First-principles data

Calculations on SnCdPb2Se2S2 in Pm, no. 6 (superlattice period 1 + 1) with r2SCAN yield a ΔHf of -0.59 eV/atom.

With r2SCAN, we obtain for ordered Ta0.5Nb0.5Co3 in P4/mmm, no. 123 (superlattice period 2 + 2) a theoretical density of 11.15 g/cm3, a mean NN distance of 2.546 Å, an a of 3.602 Å, a unit-cell parameter c of 14.41 Å, a Ta–neighbour distance averaged over the 12 closest atoms of 2.547 Å and a Nb–neighbour distance averaged over the 12 closest atoms of 2.546 Å.

With MACE-MPA-0 (machine-learned potential), we obtain for ordered LaZr0.5Ti0.5Ge in P-4m2, no. 115 a volume of 24.3 Å³/atom.

With PBEsol, we obtain for LaYScGaC in Pmmm (1 + 1 superlattice) a volume of 22.2 Å³/atom.

Calculations on TaHfSi in Pnma, no. 62 with PET-OMat-S (machine-learned potential) yield a Debye temperature ΘD from the average sound velocity of 342.6 K.

Calculations on wurtzite zinc(II) sulfide with r2SCAN yield a bulk modulus K of 78 GPa. Measurements on ZnS (P63mc) find a bulk modulus of 76 GPa (single crystal).

With HSE06, we obtain for ordered CaAlGaSn0.5Ge0.5 in Cmmm, no. 65 (superlattice period 1 + 1) (remark: doubtful: it includes the strain energy of another functional's geometry) a ΔHf of -0.21 eV/atom.

With r2SCAN, we obtain for Fr2PtH2 in I4/mmm (remark: doubtful) a reciprocal of the direction-averaged inverse hole effective mass of 2.771 m₀.

Calculations on PbSnIr in P4/nmm, no. 129 (superlattice period 1 + 1) with mBEEF yield a volume of 22.4 Å³/atom.

With MS2, we obtain for ordered TlAlPSb0.5As0.5 in Pmm2, no. 25 (superlattice period 1 + 1) (remark: doubtful: it includes the strain energy of another functional's geometry) a ΔHf of -0.10 eV/atom.

With HSE06, we obtain for RuHfGe in Pnma, no. 62 a ΔHf of -0.88 eV/atom.

Calculations on Mo5Nb in C2/m, no. 12 with PET-OMat-S (machine-learned potential) yield a modulus of rigidity (Hill average) of 99.31 GPa, a VRH-averaged elastic modulus E of 261.2 GPa, an ω_max(Γ) of the simulation cell of 257.8 cm^-1, a Poisson's ratio (Hill) of 0.315, a vL (polycrystal) of 6.127 km/s and a polycrystalline shear wave velocity of 3.184 km/s.

With SevenNet-l3i5 (machine-learned potential), we obtain for zircon-type titanium orthosilicate a volume of 10.0 Å³/atom.

Calculations on ordered Ba0.5Sr0.5TiO3 in Pmm2, no. 25 (superlattice period 2 + 2) with r2SCAN yield a volume of 12.5 Å³/atom.

Calculations on PtPdYb2Sb2 in Pmn21, no. 31 (superlattice period 2 + 2) with SevenNet-l3i5 (machine-learned potential) yield a bulk modulus K of 74 GPa.

With HSE06, we obtain for MoReB2 in P2/c, no. 13 (superlattice period 2 + 2) a density of states N(E) averaged over approximately EF ± 0.4 eV of 0.403 states/eV per atom.

Calculations on ordered Co3Al0.5Ga0.5 in P4/mmm, no. 123 (superlattice period 1 + 1) with PBEsol+SOC yield a density of states N(E) averaged over approximately EF ± 0.4 eV of 1.316 states/eV per atom, a maximum site-projected spin moment of 1.569 μB and a magnitude of the largest atomic orbital magnetic moment of 0.076 μB.

With M06, we obtain for bismuth niobate in Cmc21, no. 36 a calculated band gap of 4.43 eV. In experiments on BiNbO4 (phase not stated), the band gap is 3.5 eV.

With r2SCAN, we obtain for CuScSi in Pnma, no. 62 a ΔHf of -0.69 eV/atom.

Calculations on InCrFBrCl in Pmm2 (2 + 2 superlattice) with HSE06 yield a net magnetization of 0.80 μB per atom.

With HSE06, we obtain for InTi3Zr3Hf in P3m1, no. 156 (superlattice period 2 + 2) (remark: doubtful: it includes the strain energy of another functional's geometry) a ΔHf of -0.01 eV/atom.

With PBEsol, we obtain for ordered Os4Al0.5Ga0.5 in P4/m, no. 83 (superlattice period 1 + 1) a ΔHf of 0.17 eV/atom.

With r2SCAN, we obtain for FeAlAg2Cl6I2 in P1, no. 1 (superlattice period 2 + 2) a net magnetization of 0.42 μB per atom.

With LDA, we obtain for a sheet of InGaSe2 (two layers, turned 180°, Se over a hollow) a calculated Eg^dir of 1.110 eV.

Calculations on CsRbC2N2 in Pc (2 + 2 superlattice) with r2SCAN yield a ΔHf of -0.42 eV/atom.

Calculations on IrNbSi in F-43m, no. 216 with PET-OMat-S (machine-learned potential) yield a volume of 17.6 Å³/atom. Experiment gives IrNbSi (Pnma) a volume of 14.76 Å³/atom (diffraction).

With PBEsol, we obtain for FeRuP2 in Imm2 a density of states N(E) averaged over approximately EF ± 0.4 eV of 0.591 states/eV per atom.

With SevenNet-l3i5 (machine-learned potential), we obtain for CoGe2 in I4/mcm a volume of 14.3 Å³/atom.

With HISS, we obtain for a two-dimensional structure of boron monoselenide (bilayer, 180° twist, Se above a hollow site) a calculated Eg^dir of 4.487 eV.

With r2SCAN, we obtain for ordered Ba0.5Sr0.5Ag2Al in C2/m, no. 12 (superlattice period 2 + 2) a volume of 25.1 Å³/atom.

With HSE06, we obtain for Co2NiCuIn4 in Pmm2 (remark: doubtful) a volume of 16.4 Å³/atom.

Calculations on a two-dimensional structure of neptunyl(VI) fluoride with LDA+U (remark: doubtful) yield a vacuum work function of 7.75 eV.